Calculations on L12 TiPd<sub>3</sub> (space group Pm-3m) with SevenNet-l3i5 (machine-learned potential) yield an average volume per atom of 15.2 Å^3/atom. In the lab, TiPd3 (Pm-3m) shows a volume of 13.94 Å³/atom (diffraction).
With DFT-PBEsol, we obtain for Sn<sub>5</sub>S<sub>3</sub>Te<sub>2</sub> (space group R-3m) a crystallographic density D<sub>x</sub> of 5.945 g cm⁻³, a mean nearest-neighbour distance of 2.956 Å, a lattice constant a of 4.221 Å, a lattice parameter c of 51.32 Å and a Sn-site bond length averaged over the 6 nearest neighbours of 2.981 Å.
With DFT (r2SCAN), we obtain for BaGaGeH (space group P3m1) ((11-20)-plane biaxial strain: +4.5%) an average volume per atom of 23.0 Å^3/atom.
With BLYP, we obtain for wurtzite CdS (space group P6<sub>3</sub>mc) a calculated VBM–CBM gap of 1.01 eV. Experiment gives CdS (P63mc) a band gap of 2.42 eV (wurtzite, at Γ).
With DFT (LDA), we obtain for GeSi<sub>3</sub> (space group Pmn2<sub>1</sub>) ((001)-plane biaxial strain: -0.75%) a frequency of the lowest Γ-point optical mode (negative values denote imaginary frequencies) of 98.13 1/cm.
Calculations on Mg<sub>4</sub>PBr<sub>5</sub> (space group P-62m) with PET-OMAD-S (machine-learned potential) yield a C44 of 15.86 GPa, a Poisson's ratio ν<sub>H</sub> in the Hill approximation of 0.349, a longitudinal sound speed in the polycrystalline material of 3.695 km/s, a transverse elastic wave velocity in the polycrystal of 1.777 km/s and a Debye temperature Θ<sub>D</sub> from the average sound velocity of 196.1 K.
Calculations on HfTiN (space group Cmmm) with DFT (r2SCAN) yield a lattice constant a of 7.021 Å, a cell length b of 7.499 Å, a lattice parameter c of 3.142 Å, a crystallographic density D<sub>x</sub> of 9.651 g cm⁻³, a mean nearest-neighbour distance of 2.132 Å and a minimum distance from N to its nearest neighbors of 2.102 Å.
With DFT (r2SCAN), we obtain for ZnCuSi (space group P-62m) a calculated VBM–CBM gap of 0.00 eV.
With DFT-PBEsol, we obtain for ZnCdSc4O8 (space group F-43m) an E<sub>f</sub> of -2.95 eV/atom.
With PBE+D3(BJ), we obtain for cubic Rb<sub>2</sub>S (under 3 GPa pressure) a static k value of 5.3.
Calculations on RuNiGe4 (space group R-3m) with DFT (r2SCAN) yield an E<sub>f</sub> of -0.07 eV/atom.
With DFT-PBEsol, we obtain for MgZnO<sub>2</sub> (space group R3m) ((0001)-plane biaxial strain: -1.6%) a calculated minimum direct band gap of 1.622 eV. In the lab, MgZnO2 (alloy, P63mc) shows a band gap of 4.5 eV (film).
With optB88-vdW, we obtain for Zr<sub>4</sub>S<sub>2</sub>Se<sub>3</sub>Te<sub>3</sub> (space group P3m1) (remark: doubtful: it includes the strain energy of another functional's geometry) an E<sub>f</sub> of -1.17 eV/atom.
With r²SCAN+rVV10, we obtain for K<sub>2</sub>CuCl<sub>4</sub> (space group P4/mmm) (remark: not the ground state; doubtful) an electron effective mass m* of 1.45 m_e.
Calculations on rock-salt LiCl (space group Fm-3m) (+4.5% biaxial strain in the (110) plane) with GW (G0W0 from PBEsol) yield a calculated VBM–CBM gap of 8.39 eV. When unstrained LiCl (rock salt, Fm-3m) is measured, the band gap is 9.4 eV (mostly low-temperature values).
Calculations on Zr2SSe3 (space group P3m1) (on the lattice of Sn2SSe3) with MACE-MPA-0+D3(BJ) (machine-learned potential) yield a Voigt–Reuss–Hill shear modulus of 20.50 GPa, an E<sub>Hill</sub> of 48.54 GPa, a C11 of 100.3 GPa, a C12 of 11.97 GPa, a C13 of 1.90 GPa and a C33 of 33.06 GPa.